Calculations on tetragonal KMgBi (P4/nmm, No. 129) with GGA-PBEsol yield an elastic constant C33 of 33.05 GPa, an elastic constant C44 of 10.02 GPa, a Poisson's ratio (Hill average) of 0.242, a longitudinal speed of sound in a polycrystal of 2.950 km/s, a transverse speed of sound in a polycrystal of 1.720 km/s and an elastic Debye temperature of 177.1 K. When it is measured, the Debye temperature is 212 K (single crystal, calorimetric, T^3 term of heat capacity).
Calculations on tetragonal BaAl2Te4 (I422, No. 97) with rev-vdW-DF2 yield an elastic constant C33 of 64.60 GPa, an elastic constant C44 of 19.31 GPa, a Poisson's ratio (Hill average) of 0.243, a longitudinal speed of sound in a polycrystal of 3.221 km/s, a transverse speed of sound in a polycrystal of 1.876 km/s and an elastic Debye temperature of 188.2 K.
With rev-vdW-DF2, we obtain for 2H-tungsten ditelluride (P63/mmc, No. 194) an elastic constant C33 of 46.75 GPa, an elastic constant C44 of 21.10 GPa and a Poisson's ratio (Hill average) of 0.177.
With r²SCAN, we obtain for hexagonal HfNbB4 (P6/mmm, No. 191) an elastic constant C33 of 466.7 GPa, an elastic constant C44 of 255.2 GPa, a Poisson's ratio (Hill average) of 0.167, a longitudinal speed of sound in a polycrystal of 8.041 km/s, a transverse speed of sound in a polycrystal of 5.083 km/s and an elastic Debye temperature of 785.1 K.
With r²SCAN, we obtain for tetragonal PbSiGe2 (P-4m2, No. 115) (on the lattice of SnSiGe2) an elastic constant C33 of 108.0 GPa, an elastic constant C44 of 43.67 GPa, a Poisson's ratio (Hill average) of 0.281, a longitudinal speed of sound in a polycrystal of 4.379 km/s, a transverse speed of sound in a polycrystal of 2.418 km/s and an elastic Debye temperature of 275.3 K.
With GGA-PBE, we obtain for rhombohedral ordered Cd0.5Zn0.5Se (R3m, No. 160) an elastic constant C33 of 91.03 GPa, an elastic constant C44 of 17.19 GPa, a Poisson's ratio (Hill average) of 0.325, a longitudinal speed of sound in a polycrystal of 3.782 km/s, a transverse speed of sound in a polycrystal of 1.926 km/s and an elastic Debye temperature of 215.3 K.
With GGA-PBE, we obtain for rhombohedral SiC (silicon carbide) (R-3m, No. 166) an elastic constant C33 of 486.2 GPa, an elastic constant C44 of 119.5 GPa, a Poisson's ratio (Hill average) of 0.170, a longitudinal speed of sound in a polycrystal of 11.63 km/s, a transverse speed of sound in a polycrystal of 7.333 km/s and an elastic Debye temperature of 1077 K. In experiments on SiC (3C, F-43m), the Debye temperature is 1200 K (quoted as acoustic-phonon Debye temperature, approximate). In experiments on SiC (phase not stated), the Poisson's ratio is 0.19 (298 K), the longitudinal speed of sound is 11.7 km/s (ceramic, armour-grade tile, density 3.155 g/cm3, ultrasonic) and the transverse speed of sound is 7.57 km/s (typical polycrystalline ceramic, density 3.16 g/cm3).
Calculations on trigonal ScCu2GaO4 (P-3m1, No. 164) with GGA-PBEsol yield an elastic constant C33 of 440.8 GPa, an elastic constant C44 of 22.91 GPa, a Poisson's ratio (Hill average) of 0.353, a longitudinal speed of sound in a polycrystal of 6.402 km/s, a transverse speed of sound in a polycrystal of 3.053 km/s and an elastic Debye temperature of 449.2 K.
Calculations on rhombohedral ordered AlAs0.5Sb0.5 (R3m, No. 160) (at 2 GPa) with GGA-PBE yield an elastic constant C33 of 125.2 GPa and an elastic constant C44 of 30.33 GPa.
Calculations on tetragonal BaPbNb2O6 (P4/mmm, No. 123) with GGA-PBE yield an elastic constant C33 of 299.3 GPa and an elastic constant C44 of 49.43 GPa.
Calculations on lonsdaleite silicon with GGA-PBE yield an elastic constant C33 of 207.6 GPa and an elastic constant C44 of 51.38 GPa.
With r2SCAN+D3(BJ), we obtain for hexagonal Be (beryllium) (P63/mmc, No. 194) an elastic constant C33 of 415.2 GPa, an elastic constant C44 of 180.2 GPa, a Poisson's ratio (Hill average) of 0.035, a longitudinal speed of sound in a polycrystal of 13.64 km/s, a transverse speed of sound in a polycrystal of 9.470 km/s and an elastic Debye temperature of 1552 K. Measurements on Be (P63/mmc) find a C33 of 336.4 GPa (single crystal, 298 K, adiabatic), a C44 of 170.6 GPa (hcp, single crystal, 298 K), a Poisson's ratio of 0.08 (I-70A commercial grade), a longitudinal speed of sound of 12.89 km/s (isotropic), a transverse speed of sound of 8.88 km/s (isotropic) and a Debye temperature of 1440 K (hcp).
With LDA, we obtain for rhombohedral CdSnO3 (cadmium metastannate) (R32, No. 155) an elastic constant C33 of 205.1 GPa, an elastic constant C44 of 52.05 GPa, a Poisson's ratio (Hill average) of 0.362, a longitudinal speed of sound in a polycrystal of 5.689 km/s, a transverse speed of sound in a polycrystal of 2.644 km/s and an elastic Debye temperature of 380.5 K. In the lab, CdSnO3 (perovskite structure, Pnma) shows a longitudinal speed of sound of 6.33 km/s (polycrystal) and a transverse speed of sound of 3.38 km/s (polycrystal).
With GFN1-xTB (tight binding), we obtain for trigonal TaTi3S8 (P-3m1, No. 164) (remark: doubtful: it relaxed to a cell whose proportions differ from the given one's by over 8%) an elastic constant C33 of 83.37 GPa and an elastic constant C44 of 6.31 GPa.
Calculations on trigonal S (sulfur) (P3121, No. 152) with PBE+D3(BJ) yield an elastic constant C33 of 123.7 GPa, an elastic constant C44 of 11.78 GPa and a Poisson's ratio (Hill average) of 0.259. In the lab, S (amorphous, glassy) shows a Poisson's ratio of 0.379 (273 K).
With GGA-PBEsol, we obtain for tetragonal Al3As2Sb (I-4m2, No. 119) an elastic constant C33 of 95.49 GPa, an elastic constant C44 of 44.56 GPa, a Poisson's ratio (Hill average) of 0.272, a Vickers hardness (empirical estimate) of 5.284 GPa, a longitudinal speed of sound in a polycrystal of 5.343 km/s and a transverse speed of sound in a polycrystal of 2.988 km/s.
With GGA-PBEsol, we obtain for tetragonal ordered Hf0.5Zr0.5C (P4/mmm, No. 123) (on the lattice of HfTiC2) an elastic constant C33 of 820.0 GPa, an elastic constant C44 of 180.3 GPa, a Poisson's ratio (Hill average) of 0.247, a longitudinal speed of sound in a polycrystal of 7.871 km/s, a transverse speed of sound in a polycrystal of 4.560 km/s and an elastic Debye temperature of 674.3 K.
Calculations on trigonal ordered Ga0.5Al0.5P (P3m1, No. 156) with GGA-PBE yield an elastic constant C33 of 171.4 GPa, an elastic constant C44 of 40.00 GPa, a Poisson's ratio (Hill average) of 0.247, a Vickers hardness (empirical estimate) of 7.297 GPa, a longitudinal speed of sound in a polycrystal of 6.766 km/s and a transverse speed of sound in a polycrystal of 3.920 km/s.
With rev-vdW-DF2, we obtain for hexagonal BAs (boron arsenide) (P-6m2, No. 187) an elastic constant C33 of 24.23 GPa and an elastic constant C44 of 5.71 GPa.
With GGA-PBEsol, we obtain for trigonal InGa2P3 (P3m1, No. 156) an elastic constant C33 of 158.4 GPa, an elastic constant C44 of 38.36 GPa, a Poisson's ratio (Hill average) of 0.261, a Vickers hardness (empirical estimate) of 6.583 GPa, a longitudinal speed of sound in a polycrystal of 5.532 km/s and a transverse speed of sound in a polycrystal of 3.146 km/s.
Calculations on rhombohedral ScAl3O6 (R3, No. 146) with GGA-PBEsol yield an elastic constant C33 of 355.3 GPa, an elastic constant C44 of 117.1 GPa, a Poisson's ratio (Hill average) of 0.268, a longitudinal speed of sound in a polycrystal of 9.750 km/s, a transverse speed of sound in a polycrystal of 5.486 km/s and an elastic Debye temperature of 866.0 K.
With r²SCAN, we obtain for wurtzite indium phosphide an elastic constant C33 of 136.7 GPa, an elastic constant C44 of 28.60 GPa, a Poisson's ratio (Hill average) of 0.285, a Vickers hardness (empirical estimate) of 5.200 GPa, a longitudinal speed of sound in a polycrystal of 4.931 km/s and a transverse speed of sound in a polycrystal of 2.705 km/s. Measurements on InP (F-43m) find a Poisson's ratio of 0.36, a longitudinal speed of sound of 5.13 km/s and a transverse speed of sound of 3.1 km/s. Measurements on InP (zinc blende, F-43m) find a microindentation hardness of 430 kgf/mm² (20 g load, PMT-3 microhardness tester).
With GGA-PBE, we obtain for tetragonal BaLaGaO4 (I4mm, No. 107) (remark: doubtful) an elastic constant C33 of 140.0 GPa.
Calculations on wurtzite AlP (P63mc) with GGA-PBE yield an elastic constant C33 of 168.8 GPa and an elastic constant C44 of 37.53 GPa.
With GGA-PBE, we obtain for trigonal YIn2N3 (P-3m1, No. 164) (on the lattice of YSc2N3) an elastic constant C33 of 374.0 GPa, an elastic constant C44 of 95.28 GPa, a Poisson's ratio (Hill average) of 0.285, a longitudinal speed of sound in a polycrystal of 6.820 km/s, a transverse speed of sound in a polycrystal of 3.738 km/s and an elastic Debye temperature of 533.5 K.
Calculations on rhombohedral InAlO3 (R32, No. 155) with GGA-PBEsol yield an elastic constant C33 of 275.2 GPa, an elastic constant C44 of 82.36 GPa, a Poisson's ratio (Hill average) of 0.302, a longitudinal speed of sound in a polycrystal of 7.304 km/s, a transverse speed of sound in a polycrystal of 3.893 km/s and an elastic Debye temperature of 586.7 K.
With GFN1-xTB (tight binding), we obtain for hexagonal TiMo3S8 (P-6m2, No. 187) (remark: doubtful: it relaxed to a cell whose proportions differ from the given one's by over 8%) an elastic constant C33 of 80.30 GPa and an elastic constant C44 of 4.89 GPa.
With rev-vdW-DF2, we obtain for tetragonal ordered Mg0.5Zn0.5Cl2 (P-4m2, No. 115) an elastic constant C33 of 17.44 GPa, an elastic constant C44 of 9.84 GPa and a Poisson's ratio (Hill average) of 0.290.
Calculations on 3R-tungsten disulfide with LDA yield an elastic constant C33 of 66.16 GPa, an elastic constant C44 of 28.42 GPa and a Poisson's ratio (Hill average) of 0.200.
With GGA-PBE, we obtain for tetragonal Li4SrSe2Br2 (P4/mmm, No. 123) an elastic constant C33 of 40.47 GPa and an elastic constant C44 of 6.33 GPa.
With r²SCAN, we obtain for tetragonal HfO2 (hafnium oxide) (P42/nmc, No. 137) an elastic constant C33 of 318.1 GPa, an elastic constant C44 of 18.09 GPa and a Poisson's ratio (Hill average) of 0.356. Experiment gives HfO2 (phase not stated) a Poisson's ratio of 0.2.
With GFN1-xTB (tight binding), we obtain for tetragonal ordered Ge0.2Si0.8C (I-4m2, No. 119) an elastic constant C33 of 319.5 GPa and an elastic constant C44 of 167.4 GPa.